{"formula": "KCrSnS4", "sg": "Pm", "xc": "HSE06 hybrid DFT", "computed band gap [eV]": 2.01}
{"formula": "Be2BrF3", "sg": "P21", "xc": "an optimally tuned hybrid with spin-orbit coupling", "computed band gap [eV]": 9.23}
{"formula": "SrGe2S5", "sg": "Fd-3m", "xc": "HSE06 hybrid DFT", "computed band gap [eV]": 3.28}
{"formula": "LiZnIn", "sg": "P63/mmc", "xc": "r2SCAN meta-GGA", "computed band gap [eV]": 0.00}
{"formula": "CaPb2As2", "sg": "R-3m", "xc": "r²SCAN+rVV10", "computed band gap [eV]": 0.00}
{"formula": "NaMg2Pt2", "sg": "I4/mmm", "xc": "r2SCAN meta-GGA", "computed band gap [eV]": 0.00}
{"formula": "LiSrBi", "sg": "P4/nmm", "xc": "HSE06 hybrid DFT", "computed band gap [eV]": 1.18}
{"formula": "CsY(CO3)2", "sg": "R-3m", "xc": "DD-r²SCANH with spin-orbit coupling", "computed band gap [eV]": 8.38}
{"formula": "BaPb", "sg": "Cmcm", "xc": "HSE06 hybrid DFT", "computed band gap [eV]": 0.00}
{"formula": "PbTa2O6 (lead metatantalate)", "sg": "P-31m", "xc": "HSE06 hybrid DFT", "computed band gap [eV]": 4.00}
{"formula": "Na2Be2AsP", "sg": "Pmma", "xc": "r2SCAN meta-GGA", "computed band gap [eV]": 1.60}
{"formula": "PtHfSe2S2", "sg": "R-3m", "xc": "HSE06 hybrid DFT", "computed band gap [eV]": 1.12}
{"formula": "RbTaO3", "sg": "R3m", "xc": "r2SCAN meta-GGA", "computed band gap [eV]": 2.93}
{"formula": "Rb(AsF3)(BF4)", "sg": "P-1", "xc": "HSE06 hybrid DFT", "computed band gap [eV]": 7.25}
{"formula": "CaSiN2", "sg": "Pca21", "xc": "r²SCAN+rVV10", "computed band gap [eV]": 4.23, "measured": "CaSiN2 (Pbca): optical gap = 4.5 eV (at an unstated temperature, by diffuse reflectance)"}
{"formula": "Sr2GaNbO6", "sg": "I4/m", "xc": "HSE06 hybrid DFT", "computed band gap [eV]": 5.06, "measured": "band gap = 3.8 eV (powder, diffuse reflectance)"}